ordered W0.5Mo0.5S2 in Pm, biaxially strained by +2.25% in the (001) plane, cell otherwise fixed by PBE+D3(BJ) → total (electronic + ionic) dielectric constant 13
3C-SiC in F-43m, +3% uniaxial strain along [110] by PBEsol → total (electronic + ionic) dielectric constant 11 [lab value: unstrained SiC (3C, F-43m): static permittivity 9.7 (298 K)]
Ga2ScAlO6 in R-3 by PBEsol → total (electronic + ionic) dielectric constant 17
MgZnSSe in P3m1 by LDA → total (electronic + ionic) dielectric constant 8
ilmenite-type zinc metasilicate in R-3 by PBEsol → total (electronic + ionic) dielectric constant 13
Sn3SiC4 in P-43m, -1.2% biaxial strain in the (001) plane by PBE → total (electronic + ionic) dielectric constant 13
scheelite strontium tungstate by PBEsol → total (electronic + ionic) dielectric constant 9 [lab value: static permittivity 8.6 (powder, microwave permittivity measurement)]
ordered Mg0.5Zn0.5O in R3m, +2.4% (0001) biaxial strain by PBEsol → total (electronic + ionic) dielectric constant 8
Li3Sb (lithium antimonide) in Fm-3m by PBE → total (electronic + ionic) dielectric constant 23
AlCuO2 in P6_3/mmc, lattice parameters set to ScCuO2 values by PBEsol → total (electronic + ionic) dielectric constant 16 [lab value: unstrained AlCuO2 (R-3m): static permittivity 5.5 (single crystal, along c, polarized infrared reflectance)]
ordered Ge0.5Si0.5C in P3m1, lattice parameters set to SnSiC2 values by PBEsol → total (electronic + ionic) dielectric constant 12
ordered WS0.5Se1.5 in P3m1 by PBE+D3(BJ) → total (electronic + ionic) dielectric constant 13
RbBr (rubidium bromide) in Pm-3m, -2% (001) biaxial strain by LDA → total (electronic + ionic) dielectric constant 6 [lab value: unstrained RbBr (Fm-3m): static permittivity 5 (at 2 MHz)]
wurtzite AlN in P63mc, +2.4% shear strain between [0001] and [1-100] by PBE → total (electronic + ionic) dielectric constant 9 [lab value: unstrained AlN (wurtzite, P63mc): static permittivity 8.5 (approximate)]
Ba2AlTaO6 (barium aluminum tantalate) in P4/mmm by PBEsol (remark: doubtful) → total (electronic + ionic) dielectric constant 37
WMoS2Se2 in Pm, +4.5% strain along the [100] axis, no transverse cell relaxation by PBE+D3(BJ) → total (electronic + ionic) dielectric constant 14